According to DFT-PBEsol, Al2 Ga3 P2 Sb3 in R3m, No. 160 ((0001) biaxial strain, ε = +1%) has a volume of 25.5 Å³/atom.
According to r2SCAN+D3(BJ), Br2 Cl1 In1 in P1, No. 1 has a lowest optical phonon at the zone centre (negative if imaginary) of 56.28 cm⁻¹.
At the DFT (LDA) level, Li2SnF6 in P-31m shows a calculated band gap of 5.50 eV.
According to DFT-PBEsol, Cu2CdGeS2Se2 in Fmm2 (-1.2% biaxial strain in the (001) plane) has a volume of 20.7 Å³/atom.
According to DFT-r2SCAN, ordered Ga₀.₅Al₀.₅P in R3m, No. 160 ((0001) biaxial strain, ε = +0.75%) has a lattice constant a of 3.891 Å, a lattice constant c of 18.85 Å, a density of 3.197 g/cm³, a mean distance to the nearest neighbour of 2.368 Å, a shortest distance from Ga to its first shell of neighbours of 2.368 Å and a longest distance from Ga to its first shell of neighbours of 2.379 Å.
At the r2SCAN+SOC level, ZnTl2SiP4 in I-42m shows a hole mass (harmonic mean over directions) of 0.154 m_e.
According to DFT-PBEsol, Al1 La2 O6 Ru1 in R3̄, No. 148 has a density of states within about 0.4 eV of the Fermi level of 0.407 states/eV per atom, a spin polarisation near the Fermi level of -54.37 %, a shear modulus (Hill average) of 60.98 GPa, a Young's modulus (Hill average) of 166.0 GPa, an elastic constant C11 of 283.9 GPa and an elastic constant C12 of 179.2 GPa.
At the Hartree-Fock+SOC level, Ga1 Ge1 P1 in P3m1, No. 156 (sheared by +3% between the [0001] and [112̄0] axes) shows a lowest optical phonon at the zone centre (negative if imaginary) of 81.43 cm⁻¹.
According to DFT-r2SCAN, Li1 O6 Sc1 Sn2 in R3, No. 146 has a mean electron mass of 0.42 m_e.
At the DFT-PBEsol level, layered LiCoO2 in R-3m shows a lowest optical phonon at the zone centre (negative if imaginary) of 239.7 cm⁻¹, a mean lattice thermal conductivity at 300 K of 27.87 W/(m K), a lattice thermal conductivity across the c axis at 300 K of 37.96 W/(m K), a lattice thermal conductivity along the c axis at 300 K of 7.702 W/(m K) and a mean lattice thermal conductivity at 300 K with a single isotope of each element of 28.33 W/(m K). Measurements on LiCoO2 (R-3m) find a thermal conductivity of 4 W/(m K) (polycrystal, 280 K, steady-state).
At the DFT-PBEsol level, Ba1 Cd2 O4 Tl2 in C2/m, No. 12 shows a hole mass (harmonic mean over directions) of 0.798 m_e, a shear modulus (Hill average) of 19.10 GPa, a Young's modulus (Hill average) of 48.63 GPa, a Poisson's ratio (Hill average) of 0.274 and a longitudinal speed of sound in a polycrystal of 2.785 km/s.
At the DFT-PBEsol level, ZrPtRuZn in F-43m shows a volume of 15.5 Å³/atom.
According to DFT-r2SCAN, HfSe in P63/mmc (on the lattice of TiSe) (remark: without LO-TO splitting) has a top optical phonon of 263 cm-1.
At the DFT-r2SCAN level, Ca1 Cu2 P2 in P3̄m1, No. 164 shows a density of states within about 0.2 eV of the Fermi level of 0.661 states/eV per atom.
At the DFT-PBEsol level, Cs2 F6 Fr1 I3 in C2/m, No. 12 shows a volume of 26.8 Å³/atom.
According to DFT-r2SCAN, Cd2 Pb1 S2 Se1 in Cmc2₁, No. 36 has a hole mass (harmonic mean over directions) of 1.183 m_e.
According to DFT-PBEsol, Sr3GeO in Imma (remark: without LO-TO splitting) has a top optical phonon of 342 cm-1.
At the TPSS level, Mo1 Nb1 W4 in C2/m, No. 12 (-3% strain applied along the [010] axis) shows a density of states within about 0.2 eV of the Fermi level of 0.406 states/eV per atom.
At the r2SCAN+SOC level, Hf2 N6 Ti3 Zr1 in C2/m, No. 12 (+0.8% strain applied along the [100] axis) shows a calculated band gap of 0.00 eV.
According to DFT-r2SCAN, Pb5SSe4 in R3m has a volume of 37.3 Å³/atom.
At the GFN1-xTB (tight binding) level, zinc-blende SiGe in F-43m (+1.2% biaxial strain in the (111) plane) shows a volume of 23.5 Å³/atom.
According to SevenNet-0 (machine-learned potential), BaAu2GaGe in I-4m2 (-1.5% biaxial strain in the (110) plane) has an energy relative to the unstrained cell of 2.011 meV/atom and a mean in-plane stress, positive in tension of -0.896 GPa.
At the OFR2 level, AgIn3P2Se2 in P-4m2 shows a calculated smallest direct gap of 0.154 eV.
At the DFT-PBEsol level, B2 N1 P1 in Pmn2₁, No. 31 (-1.5% strain applied along the [010] axis) shows a volume of 8.5 Å³/atom.